DFT results

| Crystal | Symmetry | Case | Theory | Remark | Result | lab value |
|---|---|---|---|---|---|---|
| orthorhombic ordered Mg0.75Hg0.25S | Cmmm | neutral S vacancy (next to 1 Hg and 5 Mg), 32 atoms/cell | HSE06 | - | calculated widest gap near the Fermi level 1.828 eV; calculated gap between filled and empty levels 1.828 eV | - |
| cubic Y2O3 | Ia-3 | Si atom occupying an O lattice site, 1 out of 24 | HSE06 | - | calculated widest gap near the Fermi level 2.489 eV; calculated gap between filled and empty levels 2.348 eV | undoped Y2O3 (Ia-3): band gap 5.6 eV (approximate value) |
| YSeO3F | P21/c | H substituting for O (3-fold site), 1 in 12 | evGW@r²SCAN | - | calculated widest gap near the Fermi level 3.338 eV; calculated gap between filled and empty levels 3.338 eV | - |
| orthorhombic Sr3SSe2 | Immm | neutral S vacancy, 30 atoms/cell | B3LYP | - | calculated widest gap near the Fermi level 2.109 eV; calculated gap between filled and empty levels 1.330 eV; net spin moment of the cell 0.000 μB; largest spin moment on one atom 0.000 μB | - |
| hexagonal W2MoS4Se2 | P-6m2 | Cr atom occupying a Mo lattice site, 1 out of 4 | DD-RSH-CAM | - | calculated widest gap near the Fermi level 1.441 eV; calculated gap between filled and empty levels 1.441 eV | - |
| Mg3Cd3Zn2S8 | P-4 | - | r²SCAN | - | calculated widest gap near the Fermi level 2.629 eV; calculated gap between filled and empty levels 2.629 eV | - |
| monoclinic MgPbSn4Se6 | P2/m | neutral Se vacancy (site 4 of 4), 24 atoms/cell | HSE12s | - | calculated widest gap near the Fermi level 0.260 eV; calculated gap between filled and empty levels 0.260 eV | - |
| tetragonal YNbO4 | I41/a | Bi substituting for Nb, 1 in 8 | vdW-DF3-opt2 | - | calculated widest gap near the Fermi level 1.981 eV; calculated gap between filled and empty levels 1.981 eV | undoped YNbO4 (C2/c): optical gap 4.1 eV (absorbance spectrum) |
| wurtzite CdSe | P63mc | Ca substituting for Cd, 1 in 18 | PBEsol | - | calculated widest gap near the Fermi level 0.670 eV; calculated gap between filled and empty levels 0.670 eV | undoped CdSe (P63mc): band gap 1.74 eV (300 K) |
| γ-Li3PS4 | - | - | PBEsol+D3(BJ) | - | calculated widest gap near the Fermi level 2.719 eV; calculated gap between filled and empty levels 2.719 eV | - |
| trigonal ZrSn4S2Se8 | P3m1 | - | HSE06+D3(BJ) | - | calculated widest gap near the Fermi level 1.189 eV; calculated gap between filled and empty levels 1.189 eV | - |
| tetragonal ordered YSc1.5In0.5N3 | P4mm | - | DD-RSH-CAM | - | calculated widest gap near the Fermi level 1.363 eV; calculated gap between filled and empty levels 1.363 eV | - |
| β-BeO | - | Pt atom occupying a Be lattice site, 1 out of 32 | SCAN+rVV10 | - | calculated widest gap near the Fermi level 2.454 eV; calculated gap between filled and empty levels 1.138 eV | undoped BeO (wurtzite, P63mc): band gap 10.6 eV |
| Ga8Se3S5 | P3m1 | neutral S vacancy (site 2 of 5), 48-atom cell | HSE06+D3 | - | calculated widest gap near the Fermi level 1.149 eV; calculated gap between filled and empty levels 1.149 eV | - |
| BS2 | P21/c | - | PBEsol+D3 | - | calculated widest gap near the Fermi level 2.277 eV; calculated gap between filled and empty levels 2.277 eV | - |
| monoclinic MgV2O6 | C2/m | Br atom occupying an O lattice site (2-fold site), 1 out of 36 | HSE06 | doubtful: this method may have relaxed the cell to another structure than the given one | calculated widest gap near the Fermi level 2.581 eV; calculated gap between filled and empty levels 2.581 eV | - |